Calculated properties

We ran r²SCAN on Au2Zn2Al (Cmc21) and found that its bulk modulus B_0 is 96 GPa.

When a neutral Mg self-interstitial in MgZn6Ga2 (Immm) (27 atoms/cell) is calculated with r²SCAN, the density of states within about 0.4 eV of the Fermi energy is 0.262 states/eV per atom.

We ran HSE06 on the neutral Pt vacancy (site 3 of 4) in Mg2RuPt9 (P4/mmm) (24-atom supercell, referenced to the pure elements) (remark: doubtful: it includes the strain energy of another functional's geometry) and found that its defect formation energy is 1.85 eV.

When MgRh4Zn3 (R-3m) is calculated with PET-MAD-S 1.6 (machine-learned potential), the C44 is 64.22 GPa, the Poisson's ratio (Hill) is 0.300, the v_L (polycrystal) is 5.164 km/s, the transverse wave speed c_T in a polycrystalline solid is 2.760 km/s and the Debye temperature from elastic wave velocities is 384.7 K.

We ran PBEsol on a (010) slab of Ni3Te2Se4 (C2/m) (t_film = 3.7 Å) and found that its work function is 4.76 eV.

When Rh2CoAl (Fm-3m) is calculated with r²SCAN, the max. atomic spin moment m_s is 2.188 μ_B.

When a two-dimensional (2D) nanosheet of WMoS4 (Cm) (2-layer slab) is calculated with r²SCAN+D3(BJ), the cleaving energy is 0.47 J m-2.

When a (10-10) slab of GdAuSn (P63mc) (t_film = 12.1 Å) is calculated with r²SCAN, the work function is 4.72 eV.

When the (110) surface of Cu3GeO4 (Pmn21) (8.3 Å film) is calculated with PBEsol (remark: doubtful), the work function is 5.46 eV.

We ran r²SCAN on Nb24Te7Br (R3) (short dopant–dopant distance) (remark: doubtful) and found that its binding energy E_b of the defect pair (negative for attraction) is -0.003 eV.

When RbK2TiCl6 (R-3) is calculated with PBEsol, the bulk modulus B_0 is 17 GPa.

When the (11-20) surface of Zn3S2Se (P3m1) (5.8 Å film) is calculated with HSE06@PBE, the EA is 3.29 eV.

When Ge substituting for Al (2-fold site) in RhAl3 (P42/mnm) (1 in 24) is calculated with BEEF-vdW (remark: doubtful: it includes the strain energy of another functional's geometry), the substitution energy is 0.93 eV.

We ran BEEF-vdW on a (110) slab of Sc5PdGa4 (P4/mmm) (t_film = 4.7 Å) and found that its work function is 3.87 eV.

We ran HSE06 on Si substituting for In (site 2 of 4) in In4GaAlSb6 (C2) (1 in 12) and found that its density of states within about 0.4 eV of the Fermi energy is 0.354 states/eV per atom.

When a two-dimensional (2D) nanosheet of Sb4STe5 (C2/m) (2-layer slab) is calculated with LDA, the E_vac − E_VBM is 5.00 eV.

We ran r²SCAN on a neutral Si vacancy (site 5 of 5) in GeSi11 (P31m) (36-atom cell, Si-rich) and found that its defect formation energy is 3.63 eV.

We ran PBEsol on Ni incorporated on the Zn sublattice in SrZnGa (P63/mmc) (site fraction 1/8) and found that its ⟨d_NN⟩ (dopant site, 3-fold coordination) is 2.432 angstrom and its lattice volume change on a per-atom basis is -0.211 %.

We ran MS-PBEl on a (101) slab of PtCu2 (I41/amd) (t_film = 10.9 Å) and found that its density of states within about 0.2 eV of the Fermi energy is 0.574 states/eV per atom.

We ran optB88-vdW on ScGaAlInN4 (Pm) and found that its ΔH_f is -1.01 eV atom⁻¹.

When Zn incorporated on the Al sublattice (12-fold site) in YCoAl5 (P4/mmm) (site fraction 1/20) is calculated with TM (remark: doubtful: the k-mesh, or the interpolation on it, may be too coarse), the density of states within about 0.4 eV of the Fermi energy is 0.303 states/eV per atom.

When the neutral Tl vacancy in RbTlClBr (P4/mmm) (32-atom supercell, referenced to the pure elements) is calculated with PET-OMat-S (machine-learned potential), the defect formation energy is 1.49 eV.

We ran MACE-MPA-0 (machine-learned potential) on Pb incorporated on the Al sublattice in tetragonal Pt3Al (P4/mbm) (site fraction 1/8) and found that its substitution energy is 2.90 eV.

We ran PET-OMAD-S (machine-learned potential) on a neutral In-on-Pd antisite in Zr2Pd2Ag2InAl (P-4m2) (32-atom cell, from the pure elements) and found that its defect formation energy is 1.66 eV.

When undoped MgGeO3 (Pbca) is measured, the optical gap is 5.68 eV (polycrystal, 295 K, diffuse reflectance). When Zn incorporated on the Mg sublattice in post-perovskite MgGeO3 (Cmcm) (site fraction 1/6) is calculated with DD-PBE0, the calculated largest gap near E_F is 5.572 eV and the calculated electronic gap between occupied and empty levels is 5.572 eV.

When Zr substituting for La in Na2LaBiTe4 (P2/m) (1 in 4) is calculated with HSE06 (remark: doubtful: it includes the strain energy of another functional's geometry), the substitution energy is 2.37 eV.

We ran r²SCAN on the (010) surface of ScNbO4 (C2/c) (10.5 Å film) (remark: doubtful: the cells may differ in a second way, such as a distortion that only some of them made, so their differences needn't come from the stated change) and found that its EA is 3.10 eV.

We ran PET-OMat-S+D3(BJ) (machine-learned potential) on a (100) slab of K3VO4 (I-42m) (t_film = 13.9 Å) and found that its surface energy σ is 0.50 J m-2.

When Sn incorporated on the Sb sublattice (next to 4 Al) in InAl3P2Sb2 (R3m) (site fraction 1/8) is calculated with r²SCAN, the a-axis length is 4.181 angstrom, the unit cell dimension c is 41.39 angstrom, the ⟨d_NN⟩ (dopant site, 4-fold coordination) is 2.631 angstrom and the lattice volume change on a per-atom basis is -0.026 %.

We ran r²SCAN+rVV10 on a (100) slab of Na2ZnPH (P21/m) (t_film = 12.0 Å) and found that its calculated E_gap is 1.29 eV.

When Sc5Ag4Tl (P4/mmm) is calculated with PBEsol, the average volume per atom is 20.0 Å^3/atom.

We ran PET-OMAD-S (machine-learned potential) on Cd substituting for Ga (site 3 of 3) in Ga7P3As4 (R3) (1 in 14) and found that its substitution energy is 1.13 eV.